According to DFT (PBE), PtPd<sub>3</sub>GeSi<sub>3</sub> in Pm, No. 6 has a V/N of 15.5 Å^3/atom.
At the DFT (PBE) level, FePb<sub>2</sub> in Pnnm, No. 58 (fixed FeSb<sub>2</sub> cell) shows a density of states within about 0.2 eV of the Fermi energy of 0.925 states/eV per atom, a spin polarization ratio near the Fermi energy of -51.82 % and a highest spin moment of any atom of 1.611 μ_B.
At the DFT (PBEsol) level, Ruddlesden–Popper Li<sub>2</sub>SrNb<sub>2</sub>O<sub>7</sub> in I4/mmm, No. 139 (+3% biaxial strain parallel to (001), zero out-of-plane strain) shows an avg. NN distance r<sub>NN</sub> of 2.057 Å, a shortest Sr–neighbor distance in the first coordination shell of 2.774 Å and a longest center-to-vertex distance in the Sr coordination polyhedron of 2.875 Å.
According to DFT-LDA, a sheet of Bi3SbTe6 has an ionization potential of 5.41 eV.
According to rVV10, PbZrO3 in Pm-3m (at 5 GPa) has a Poisson's ratio from the Hill-averaged bulk and shear moduli of 0.296, an isotropic aggregate V<sub>P</sub> of 6.041 km s⁻¹, a S-wave velocity of the polycrystalline material of 3.249 km s⁻¹ and a Θ<sub>D</sub> (elastic) of 444.4 K.
According to DFT (PBEsol), rock salt barium monoselenide in Fm-3m, No. 225 (at 0.5 GPa) has an electron effective mass m* of 0.39 m0.
According to HSE06 hybrid DFT, CdI2-type hafnium(IV) selenide has a calculated E<sub>gap</sub> of 0.93 eV. Experimentally, it has a band gap of 1.0 eV (295 K, scanning tunnelling spectroscopy).
At the r2SCAN meta-GGA level, CaF2-type cobalt disilicide (+0.8% biaxial strain parallel to (001)) shows a density of states within about 0.2 eV of the Fermi energy of 0.323 states/eV per atom and a Fermi velocity averaged over the Fermi surface of 7.896 10⁵ m/s.
According to DFT (PBE), LaSc<sub>2</sub>AlN<sub>4</sub> in P2/m, No. 10 has a V/N of 12.9 Å^3/atom.
At the PBE0@PBE level, aluminum orthotantalate in C2/m, No. 12 shows a calculated E<sub>g</sub>^dir of 7.032 eV.
According to SevenNet-l3i5 (machine-learned potential), MgCd2Hg3Se6 in P3m1 has a V/N of 29.9 Å^3/atom.
According to DFT-LDA, Co<sub>3</sub>Fe in Pm-3m, No. 221 (remark: not the ground state) has a Θ<sub>D</sub> (elastic) of 610.5 K.
According to MACE-MPA-0 (machine-learned potential), orthorhombic MgSiN2 in Pna21 (+2.4% shear strain between [001] and [010]) has a strain-induced change in total energy of 2.258 meV atom⁻¹ and a τ<sub>shear</sub> of 2.779 GPa.
According to PET-OMat-S (machine-learned potential), Mg2Pb in Fm-3m (+1% uniaxial strain along [110]) has a lowest optical-branch frequency at the BZ center (negative for an imaginary mode) of 157.5 cm⁻¹.
At the DFT (PBEsol) level, TiZnCu2S4 in I-42m shows a ρ<sub>calc</sub> of 4.170 g/cm3, an avg. NN distance r<sub>NN</sub> of 2.274 Å, a unit-cell parameter a of 5.315 Å, a c-axis lattice parameter of 10.39 Å and a mean distance between the titanium site and the 4 closest atoms of 2.286 Å.
At the DFT (PBE) level, Al3NPAs in P3m1 (-0.75% uniaxial strain along [0001]) shows a strain-induced change in total energy of 0.440 meV atom⁻¹ and a tension-positive uniaxial stress of -1.012 GPa.
According to r2SCAN meta-GGA, CaZn3O4 in Fmm2 (I-4 order) has a relative energy vs. I-42m ordering of 0.000 meV atom⁻¹.
At the r2SCAN meta-GGA level, CsLaTi2Te6 in P-6m2 shows a density of states within about 0.2 eV of the Fermi energy of 0.472 states/eV per atom.
At the GFN1-xTB (tight binding) level, beta-gallia in C2/m, No. 12 (+2% axial strain in the [010] direction) shows a V/N of 11.3 Å^3/atom. Experimentally, unstrained Ga2O3 (C2/m) has a volume of 10.44 Å³/atom (273 K, diffraction).
According to DFT (PBEsol), Ru<sub>6</sub>AgNi in P-6m2, No. 187 has a density of states within about 0.2 eV of the Fermi energy of 1.521 states/eV per atom.
According to DFT (PBEsol), Zr<sub>2</sub>HfTiO<sub>8</sub> in Immm, No. 71 has a formation energy per atom of -3.42 eV atom⁻¹.
At the PET-OMat-S+D3(BJ) (machine-learned potential) level, MgZnO<sub>2</sub> in P4/mmm, No. 123 shows a lowest optical-branch frequency at the BZ center (negative for an imaginary mode) of 186.1 cm⁻¹.
At the rev-vdW-DF2 level, ZrTi<sub>3</sub>O<sub>8</sub> in P-4m2, No. 115 (-1.2% biaxial strain parallel to (110)) shows an electron effective mass m* of 0.63 m0.
According to DFT (PBE), titanium monosulphide in P-6m2, No. 187 (-2% axial strain in the [0001] direction) (remark: doubtful) has a density of states within about 0.2 eV of the Fermi energy of 0.224 states/eV per atom.
At the DFT-LDA level, Ca<sub>2</sub>Zn<sub>2</sub>S<sub>3</sub>Se in P3m1, No. 156 shows a V/N of 24.1 Å^3/atom.
At the PET-OMat-S (machine-learned potential) level, PtMn in P4/mmm (+3% uniaxial strain along [001], other dimensions held) (remark: doubtful: it relaxed to a cell whose proportions differ from the given one's by over 8%) shows a strain-induced change in total energy of 8.923 meV atom⁻¹ and a tension-positive uniaxial stress of 6.212 GPa.
At the mBJ level, KLaHf<sub>2</sub>O<sub>6</sub> in Fm-3m, No. 225 (remark: doubtful) shows a directionally averaged hole effective mass (harmonic mean) of 1.665 m0.
At the DFT (PBE) level, TiSiC<sub>2</sub> in P3m1, No. 156 shows a V/N of 11.8 Å^3/atom.
At the DFT (PBEsol) level, GaInN<sub>2</sub> in P3m1, No. 156 shows a V/N of 13.4 Å^3/atom.
According to MACE-MPA-0 (machine-learned potential), MgCdZn<sub>2</sub>O<sub>4</sub> in Cm, No. 8 (+2% biaxial strain parallel to (001)) has a V/N of 13.6 Å^3/atom.
At the r2SCAN meta-GGA level, Cu6AlGe in Pmm2 (+2% biaxial strain in the (100) plane) shows a V/N of 12.5 Å^3/atom.
At the DFT (PBE) level, PbMgSe<sub>2</sub> in P3m1, No. 156 (at 2 GPa) shows an electron effective mass m* of 0.41 m0.